1. cadmium chloride (CdCl2) (R-3m): r²SCAN+D3 volume per atom 25 Å3/atom [expt.: volume = 24.94 Å³/atom (diffraction)]
2. CdO (Fm-3m): PBE0 total (electronic + ionic) dielectric constant 18 [expt.: static permittivity = 21.9]
3. Nb2K4S11 (Pca21): AM05 lattice constant a 13.406 Å, cell parameter along the b axis 7.531 Å, c-axis lattice parameter 18.188 Å [expt.: a = 13.107, b = 7.471, c = 17.966 Å (293 K, diffraction, on the paper's own axes)]
4. MnPS3 (C2/m): rev-vdW-DF2 ΔHf -0.4 eV per atom
5. chalcopyrite cadmium silicon arsenide: HSE calculated lowest direct bandgap 1.43 eV [expt.: band gap = 1.6 eV]
6. rock-salt AgBr (Fm-3m): RPBE second-order elastic constant C33 32.7 GPa, second-order elastic constant C44 7.6 GPa, second-order elastic constant C66 7.6 GPa [expt.: C44 = 7.2 GPa (rock-salt, single crystal, 300 K)]
7. NdVO4 (I41/amd): AM05 lattice constant a 7.355 Å, c-axis lattice parameter 6.389 Å [expt.: a = 7.329, c = 6.436 Å (zircon)]
8. orthorhombic nickel monosilicide (Pnma): GGA-PBEsol ΔHf -0.6 eV per atom [expt.: formation enthalpy = -86.3 kJ/mol]
9. TmPO4 (I41/amd): B3LYP ΔHf -3.3 eV per atom [expt.: formation enthalpy = -1965 kJ/mol (powder, 298.15 K, oxide-melt solution calorimetry)]
10. cubic strontium germanate: BEEF-vdW isotropic shear modulus 115 GPa, isotropic modulus of elasticity E 276 GPa, ν (polycrystalline) 0.197, second-order elastic constant C11 267 GPa, second-order elastic constant C12 93.8 GPa, second-order elastic constant C13 93.8 GPa
11. Ni3Sn-type CdMg3: rVV10 longitudinal sound velocity 4.35 km s⁻¹, transverse sound velocity vt 2.34 km s⁻¹, characteristic Debye temperature Θ 278 K [expt.: Debye temperature = 290 K (measured at about half the Debye temperature)]
12. Ga3Ce3Ge2O10S3 (P-62c): rVV10 net magnetic moment μ 0.1 μB per atom
13. orthorhombic LaGaO3 (Pnma): GGA-PBE volume per atom 12 Å3/atom [expt.: volume = 11.74 Å³/atom (diffraction)]
14. samarium aluminate perovskite: revTPSS (remark: 4f levels left out) calculated electronic band gap 4.5 eV
15. potassium trimolybdate (K2Mo3O10) (C2/c): PBE+D3 volume per atom 16 Å3/atom [expt.: volume = 16.02 Å³/atom (diffraction)]
16. tetragonal potassium superoxide (I4/mmm): LAK volume per atom 16 Å3/atom [expt.: volume = 18.16 Å³/atom (diffraction)]